Simulation summary

tetragonal CaSn [P4/mmm] by r2SCAN meta-GGA => solar absorptance of a flat surface 37 %, plasmonic figure of merit −ε′/ε″ at 532 nm 0.23, reflectance (532 nm) 51 %, visible light transmittance of a film 10 nm thick 51 %, reflectivity difference ΔR between polarisations at λ = 532 nm 25 points
monoclinic TlSbS2 (thallium antimony disulfide) [C2/c] by r²SCAN+rVV10 => volume per atom 27.2 Å^3/atom [experiment: TlSbS2 (P-1): volume 26.66 Å³/atom (diffraction)]